Calculated properties

crystal	space group	case	functional	remark	result	observed
CsCl-type TiZn	-	(110) face, slab thickness = 8.8 Å	PET-MAD-S 1.6 (machine-learned potential)	-	surface formation energy 2.02 J/m²	-
monoclinic ordered Ta0.5Nb0.5Si2	P2	Al at the Si position (Al_Si) (site 1 of 8), dopant: Al, 8.33%	MS2	-	mean density of states in a window of roughly ±0.4 eV centred on EF 0.285 states/eV per atom	-
CsCl-type AgCd	-	(110) face, slab thickness = 7.0 Å	PBEsol	-	vacuum work function 4.48 eV	-
TiNbC2	R-3m	(10-10) surface, 4.5 Å film	r2SCAN+rVV10	-	mean density of states in a window of roughly ±0.2 eV centred on EF 0.635 states/eV per atom	-
ScBi3S2Se2Te2	-	two-dimensional (2D) nanosheet	PBEsol	doubtful	hole effective mass (harmonic mean over directions) 0.696 mₑ	-
TiNbO4	Cmmm	(100) surface, 9.9 Å film	PBEsol	-	vacuum work function 4.80 eV	-
β-silicon nitride	-	neutral Si vacancy (V_Si), N-rich limit, 42-atom supercell	PET-OMat-S (machine-learned potential)	-	defect formation enthalpy ΔHf 8.55 eV	-
orthorhombic HfWO4	Cmmm	(100) face, slab thickness = 10.2 Å	r2SCAN	-	vacuum work function 4.73 eV	-
orthorhombic HfZrS3O	Amm2	-	PBE	-	theoretical density 5.329 g/cm3; nearest-neighbor distance averaged over all atoms 2.328 Å; lattice parameter along the a axis 3.567 Å; b-axis length 8.700 Å; c-axis lattice parameter 7.670 Å; avg. distance from O to its 3 NNs 2.128 Å	-
rhombohedral LiNbS3	R3c	(11-20) face, slab thickness = 12.6 Å	HSE06@PBE	-	calculated bandgap energy 1.89 eV	-
orthorhombic ordered W0.5Mo0.5	Cmmm	-	PBE	-	lattice parameter along the a axis 3.170 Å; b-axis length 4.489 Å; c-axis lattice parameter 13.44 Å; theoretical density 14.57 g/cm3; nearest-neighbor distance averaged over all atoms 2.738 Å; smallest interatomic separation 2.731 Å	-
SiGe2N4	I-42d	-	PET-OMAD-S+D3(BJ) (machine-learned potential)	-	Si3N4–Ge3N4 mixing energy (I-43d endmembers as reference) -4.483 meV per atom	-
rutile manganese difluoride	-	(001) face, slab thickness = 9.9 Å	HSE03	not the ground state	calculated bandgap energy 3.35 eV	bulk MnF2 (rutile, P42/mnm): band gap = 9.0 eV
tetragonal HfTiNbN3	I4mm	-	PET-OMat-S (machine-learned potential)	without LO-TO splitting	highest Γ-point phonon frequency 629 1/cm	-
α-V2O5	Pmmn	sheet, 1 layer	optB88-vdW	-	EA 6.86 eV	V2O5 (Pmmn): electron affinity = 6.46 eV
tetragonal NbW2	I4/mmm	neutral Nb vacancy (V_Nb), biaxial ε∥ = -1.6% on (001), 27 atoms/cell	PBE	-	mean density of states in a window of roughly ±0.4 eV centred on EF 0.643 states/eV per atom	-
hexagonal Rb3Cr2Cl9	P6_3/mmc	neutral interstitial Cr (Cr_i), 28-atom supercell	r2SCAN	-	total magnetic moment per cell 18 μB; highest spin moment of any atom 3.899 μB	-
orthorhombic VTi3Si4	Pmmm	Hf at the Ti position (Hf_Ti) (site 3 of 3), 1 in every 12 substituted	r2SCAN	-	mean density of states in a window of roughly ±0.4 eV centred on EF 0.573 states/eV per atom	-
B11 ZrAg	-	(001) face, slab thickness = 6.5 Å	PBEsol	-	mean density of states in a window of roughly ±0.2 eV centred on EF 2.078 states/eV per atom	-
cubic ordered Zn0.25Cd0.75Te	P-43m	-	PBEsol	-	atomic volume 32.6 Å³ per atom	-
TiFeSb	-	(110) film, about 8 Å thick, with Zn for the outermost Ti	PBEsol	-	magnetization M 0.16 Bohr magnetons per atom	-
hexagonal La3ScGe3	P-6m2	(11-20) face, slab thickness = 7.0 Å	vdW-DF2	doubtful: it includes the strain energy of another functional's geometry	surface formation energy 1.00 J/m²	-
orthorhombic BiSbCl8	Immm	-	LDA	doubtful: the cells may differ in a second way, such as a distortion that only some of them made, so their differences needn't come from the stated change	atomic volume 25.6 Å³ per atom	-
IrCu2	P-3m1	neutral H interstitial, under -1.5% of biaxial strain in the (0001) plane ({111} on the underlying cubic axes), 27-atom cell, Cu-rich	SevenNet-0 (machine-learned potential)	-	defect formation enthalpy ΔHf 0.46 eV	-
rock-salt TaC	Fm-3m	neutral O interstitial, 32-atom cell	PBE	-	maximum change in position of a host atom 0.359 Å	-
cubic gallium antimonide	Pa-3	(001) face, slab thickness = 11.3 Å	vdW-DF-cx	-	vacuum work function 4.43 eV	GaSb (cubic, F-43m): work function = 4.76 eV (300 K)
InN	F-43m	-	PET-OMAD-S (machine-learned potential)	-	atomic volume 15.5 Å³ per atom	InN (P63mc): volume = 15.39 Å³/atom (diffraction)
hexagonal tungsten mononitride	P6_3/mmc	Nb at the W position (Nb_W) (site 2 of 2), 1 in every 16 substituted	PBE	-	mean density of states in a window of roughly ±0.4 eV centred on EF 0.335 states/eV per atom	-
monoclinic PbSnBr4	C2/m	-	rev-vdW-DF2	-	electron band mass 0.42 mₑ	-
monoclinic ordered Ge0.5Si0.5O2	P2_1/c	-	MACE-MPA-0 (machine-learned potential)	-	atomic volume 8.9 Å³ per atom	-
Ga4AlP2As3	Cm	Sb substituting for As (site 2 of 3), 1 in 9	HSE06@PBE	-	calculated largest Eg near the Fermi energy 1.551 eV; calculated E_LUMO − E_HOMO 1.551 eV	-
trigonal ordered MgS0.75Te0.25	P3m1	(11-20) face, slab thickness = 6.2 Å	PBEsol	-	VBM depth below vacuum 5.71 eV	-